| formula | space group | system | observed | method | remark | result |
|---|---|---|---|---|---|---|
| RhTeBr | - | neutral Te vacancy in a sheet, 36-atom cell, from the pure elements | - | r2SCAN | doubtful: it includes the strain energy of another functional's geometry | formation energy 3.2 eV |
| BaAgZn<sub>2</sub>Pb | Imm2 | - | - | AM05 | - | density of states within about 0.4 eV of the Fermi level 0.471 states/eV per atom |
| Al<sub>6</sub>AsSb<sub>5</sub> | Cm | tellurium atom occupying an antimony lattice site (TeSb) (site 4 of 5), 1 in every 30 substituted | - | vdW-DF-cx | doubtful: it includes the strain energy of another functional's geometry | substitution energy 0.4 eV |
| Sr3Ca3Zn4Ga2 | P3m1 | - | - | r2SCAN | - | density 4.045 g/cm³; mean distance to the nearest neighbour 3.238 Å; lattice constant a 5.327 Å; lattice constant c 13.10 Å; mean distance from Ca to its 8 nearest neighbours 3.266 Å; mean distance from Sr to its 8 nearest neighbours 3.266 Å |
| Pt<sub>3</sub>SSe<sub>3</sub>Te<sub>2</sub> | Cm | (010) surface, t<sub>film</sub> = 5.8 Å | - | PBEsol | - | density of states within about 0.2 eV of the Fermi level 0.387 states/eV per atom |
| Yb<sub>3</sub>Si<sub>5</sub> | P31m | indium atom occupying a silicon lattice site (InSi) (3-fold site), 1 in every 15 substituted | - | r2SCAN | doubtful | density of states within about 0.4 eV of the Fermi level 3.382 states/eV per atom |
| TaCrN | P31m | (10-10) surface, t<sub>film</sub> = 4.4 Å | - | r2SCAN | - | magnetic moment 0.9 μB per atom |
| geikielite (magnesium titanate) | - | (10-11) surface, t<sub>film</sub> = 4.2 Å | bulk MgTiO3 (geikielite, R-3): band gap 3.7 eV | r2SCAN | - | theoretical smallest direct gap 3.928 eV |
| lanthanum vanadate | P4/nbm | (100) surface, t<sub>film</sub> = 11.5 Å | - | LDA | doubtful: it includes the strain energy of another functional's geometry | surface energy 0.7 J/m² |
| CaLa2Zn3 | P4/mmm | - | - | PBEsol | - | elastic constant C33 71.17 GPa; elastic constant C44 33.25 GPa; Poisson's ratio (Hill average) 0.259; longitudinal speed of sound in a polycrystal 3.735 km/s; transverse speed of sound in a polycrystal 2.130 km/s; elastic Debye temperature 241.9 K |
| cobalt monosilicide | Pnma | (100) surface, t<sub>film</sub> = 5.3 Å | - | PBEsol | - | surface energy 3.1 J/m² |
| Ag<sub>2</sub>HgGeSe<sub>2</sub>Te<sub>2</sub> | Fmm2 | - | - | HSE06 | doubtful: the gap is so narrow that the bands may be inverted | hole mass (harmonic mean over directions) 0.121 m_e |
| CoGaSn | F-43m | aluminum atom occupying a gallium lattice site (AlGa), 1 in every 8 substituted | - | HSE06 | - | density of states within about 0.4 eV of the Fermi level 0.483 states/eV per atom |
| RbC<sub>2</sub>O<sub>2</sub> | P-1 | silicon atom occupying a carbon lattice site (SiC), 1 in every 12 substituted | - | SOGGA11 | - | theoretical widest gap near the Fermi level 2.426 eV; theoretical gap between filled and empty levels 2.426 eV |
| ordered In<sub>0.5</sub>Ga<sub>0.5</sub>Cu | P4/mmm | - | - | mBEEF | - | density of states within about 0.4 eV of the Fermi level 0.302 states/eV per atom |
| Sn<sub>3</sub>Ge<sub>3</sub>STe<sub>5</sub> | P1 | neutral tin vacancy (VSn) (next to 6 Te), 24-atom supercell, referenced to the pure elements | - | PET-MAD-S 1.6 (machine-learned potential) | - | formation energy 0.4 eV |
| NiCu<sub>3</sub> | P4/mmm | (110) surface, t<sub>film</sub> = 7.1 Å | - | HISS | doubtful | work function 4.4 eV |
| V<sub>4</sub>MoIr<sub>5</sub> | P4/mmm | (110) surface, t<sub>film</sub> = 5.8 Å | - | HSE06 | - | theoretical band gap 0.0 eV |
| Cu4Al | I4/m | (100) surface, 8.6 Å film | - | HSE06 | doubtful: it includes the strain energy of another functional's geometry | surface energy 1.6 J/m² |
| Cd<sub>5</sub>Hg<sub>3</sub>S<sub>4</sub>Se<sub>4</sub> | R3m | chlorine atom occupying a selenium lattice site (ClSe) (site 2 of 4), 1 in every 12 substituted | - | r2SCAN+SOC | doubtful: it includes the strain energy of another functional's geometry | substitution energy -0.2 eV |
| Hf<sub>4</sub>ZrC<sub>2</sub>N<sub>3</sub> | C2/m | (110) surface, t<sub>film</sub> = 9.1 Å | - | r2SCAN | - | surface energy 3.3 J/m² |
| Pt2AuZn6 | C2/m | (010) surface, 3.8 Å film | - | PBEsol | - | surface energy 1.3 J/m² |
| BaPd<sub>2</sub>P<sub>4</sub> | I4/mmm | (100) surface, t<sub>film</sub> = 3.4 Å | - | HSE06 | doubtful: it includes the strain energy of another functional's geometry | surface energy 0.7 J/m² |
| Pd<sub>2</sub>Zn<sub>3</sub> | R-3m | mercury atom occupying a zinc lattice site (HgZn) (next to 6 Pd and 8 Zn), 1 in every 21 substituted | - | MS1 | doubtful | density of states within about 0.4 eV of the Fermi level 0.218 states/eV per atom |
| Sr<sub>8</sub>Ag | I4/mmm | (101) surface, t<sub>film</sub> = 8.4 Å | - | r2SCAN+rVV10+SOC | doubtful | density of states within about 0.2 eV of the Fermi level 1.133 states/eV per atom |
| TiRu3Al2 | P-3m1 | - | - | PBEsol | - | density of states within about 0.2 eV of the Fermi level 0.610 states/eV per atom; shear modulus (Hill average) 111.7 GPa; Young's modulus (Hill average) 287.7 GPa; elastic constant C11 379.3 GPa; elastic constant C12 150.2 GPa; elastic constant C13 145.1 GPa |
| gallium tantalate | Pna2<sub>1</sub> | - | - | PBEsol | - | theoretical smallest direct gap 3.282 eV |
| AuInSn | F-43m | mercury atom occupying an indium lattice site (HgIn), 1 in every 8 substituted | - | HISS | doubtful | density of states within about 0.4 eV of the Fermi level 0.256 states/eV per atom |
| orthorhombic perovskite barium metaplumbate | - | selenium atom occupying an oxygen lattice site (SeO) (5-fold site), 1 in every 18 substituted | - | r2SCAN | - | lattice constant a 6.055 Å; lattice constant b 8.896 Å; lattice constant c 6.175 Å; mean distance from the doped site to its 2 nearest neighbours 2.553 Å; change in volume per atom 5.358 % |
| cubic perovskite strontium ferrate(IV) | - | - | ordered moment 2.96 μB (cubic perovskite, single crystal, for Fe, 2 K, single-crystal neutron diffraction) | r2SCAN | - | density of states within about 0.4 eV of the Fermi level 0.164 states/eV per atom; spin polarisation near the Fermi level 10.28 %; largest spin moment on one atom 3.291 μB |
| Al<sub>2</sub>SnO<sub>5</sub> | Cmcm | - | - | HSE06 | - | lattice constant a 3.631 Å; lattice constant b 9.554 Å; lattice constant c 10.06 Å |
| Ag<sub>2</sub>CuPS<sub>4</sub> | I-4 | - | - | PBEsol | doubtful | mean electronic relative permittivity 8.917; long-wavelength refractive index (mean over directions) 2.986 |